Simulation summary

Calculations on ScAu3 [Pmmn] with r²SCAN yield a ρ (I ∥ a) at 300 K of 13 μΩ-cm, an electrical resistivity along the b axis at 300 K of 13 μΩ-cm and an electrical resistivity along the c axis at 300 K of 20 μΩ-cm.
Calculations on SmB2C2 [P4/mbm] with r²SCAN yield a ρ (I ∥ a) at 300 K of 16 μΩ-cm and an electrical resistivity along the c axis at 300 K of 17 μΩ-cm.
Calculations on Tm2Ni2Sn [P4/mbm] with r²SCAN yield a ρ (I ∥ a) at 300 K of 37 μΩ-cm and an electrical resistivity along the c axis at 300 K of 16 μΩ-cm.
With r²SCAN, we obtain for Au2InGa2 [P63/mmc] a ρ (I ∥ a) at 300 K of 9.8 μΩ-cm and an electrical resistivity along the c axis at 300 K of 22 μΩ-cm.
With GGA-PBEsol, we obtain for CoSn-type FeSn a ρ (I ∥ a) at 300 K of 59 μΩ-cm and an electrical resistivity along the c axis at 300 K of 15 μΩ-cm. In the lab, FeSn (P6/mmm) shows a resistivity of 175 μΩ cm (single crystal, in the basal plane, 295 K, high end of the abstract's range over current directions) and a resistivity of 75 μΩ cm (single crystal, along c, 295 K, low end of the abstract's range over current directions).
Calculations on BaRhIn2 [Cmcm] with r²SCAN yield a ρ (I ∥ a) at 300 K of 23 μΩ-cm, an electrical resistivity along the b axis at 300 K of 51 μΩ-cm and an electrical resistivity along the c axis at 300 K of 27 μΩ-cm.
With GGA-PBEsol, we obtain for L10 CoNi [P4/mmm] a ρ (I ∥ a) at 300 K of 1.9 μΩ-cm and an electrical resistivity along the c axis at 300 K of 1.9 μΩ-cm. Measurements on CoNi (alloy, Fm-3m) find a resistivity of 9 μΩ cm (300 K, four-point probe). Measurements on CoNi (Fm-3m) find a resistivity of 24 μΩ cm (298 K).
Calculations on Li5Tl2 [R-3m] with r²SCAN yield a ρ (I ∥ a) at 300 K of 19 μΩ-cm and an electrical resistivity along the c axis at 300 K of 21 μΩ-cm.
Calculations on La2CuSb4 [P-4m2] with r²SCAN yield a ρ (I ∥ a) at 300 K of 19 μΩ-cm and an electrical resistivity along the c axis at 300 K of 280 μΩ-cm.
Calculations on Pd7P3 [R-3] with GGA-PBEsol yield a ρ (I ∥ a) at 300 K of 71 μΩ-cm and an electrical resistivity along the c axis at 300 K of 66 μΩ-cm.
Calculations on PuGe3 [Pm-3m] with GGA-PBEsol yield a ρ (I ∥ a) at 300 K of 65 μΩ-cm, an electrical resistivity along the b axis at 300 K of 59 μΩ-cm and an electrical resistivity along the c axis at 300 K of 59 μΩ-cm.
Calculations on Zr3SiC [Cmcm] with r²SCAN yield a ρ (I ∥ a) at 300 K of 18 μΩ-cm, an electrical resistivity along the b axis at 300 K of 52 μΩ-cm and an electrical resistivity along the c axis at 300 K of 48 μΩ-cm.
With PBEsol with spin–orbit coupling, we obtain for Zr6RuSb2 [P-62m] a ρ (I ∥ a) at 300 K of 170 μΩ-cm and an electrical resistivity along the c axis at 300 K of 55 μΩ-cm.
Calculations on Ta2FeB2 [P4/mbm] with GGA-PBEsol yield a ρ (I ∥ a) at 300 K of 34 μΩ-cm and an electrical resistivity along the c axis at 300 K of 35 μΩ-cm.
With r²SCAN, we obtain for LaCoGe3 [I4mm] a ρ (I ∥ a) at 300 K of 28 μΩ-cm and an electrical resistivity along the c axis at 300 K of 24 μΩ-cm.
Calculations on BaPt [P63/mmc] with PBEsol with spin–orbit coupling yield a ρ (I ∥ a) at 300 K of 36 μΩ-cm and an electrical resistivity along the c axis at 300 K of 44 μΩ-cm.
Calculations on Fe3Al [Immm] with GGA-PBEsol yield a ρ (I ∥ a) at 300 K of 22 μΩ-cm, an electrical resistivity along the b axis at 300 K of 25 μΩ-cm and an electrical resistivity along the c axis at 300 K of 28 μΩ-cm. In the lab, Fe3Al (Fm-3m) shows a resistivity of 80 μΩ cm.
Calculations on ZrRh [Pnma] with r²SCAN yield a ρ (I ∥ a) at 300 K of 30 μΩ-cm, an electrical resistivity along the b axis at 300 K of 28 μΩ-cm and an electrical resistivity along the c axis at 300 K of 41 μΩ-cm.
With r²SCAN, we obtain for Sc8N5 [R-3m] a ρ (I ∥ a) at 300 K of 25 μΩ-cm and an electrical resistivity along the c axis at 300 K of 240 μΩ-cm.
Calculations on Ba4PtGa3 [Pmm2] with r²SCAN yield a ρ (I ∥ a) at 300 K of 130 μΩ-cm, an electrical resistivity along the b axis at 300 K of 240 μΩ-cm and an electrical resistivity along the c axis at 300 K of 490 μΩ-cm.
With r²SCAN, we obtain for Pd3Se2 [R32] a ρ (I ∥ a) at 300 K of 26 μΩ-cm and an electrical resistivity along the c axis at 300 K of 26 μΩ-cm.
With r²SCAN, we obtain for HfAsS [Immm] a ρ (I ∥ a) at 300 K of 42 μΩ-cm, an electrical resistivity along the b axis at 300 K of 240 μΩ-cm and an electrical resistivity along the c axis at 300 K of 500 μΩ-cm.
With r²SCAN, we obtain for BaNi2P2 [I4/mmm] a ρ (I ∥ a) at 300 K of 26 μΩ-cm and an electrical resistivity along the c axis at 300 K of 76 μΩ-cm.
Calculations on Fe5Pt3 [Cmmm] with GGA-PBEsol yield a ρ (I ∥ a) at 300 K of 6.3 μΩ-cm, an electrical resistivity along the b axis at 300 K of 5.3 μΩ-cm and an electrical resistivity along the c axis at 300 K of 5.2 μΩ-cm.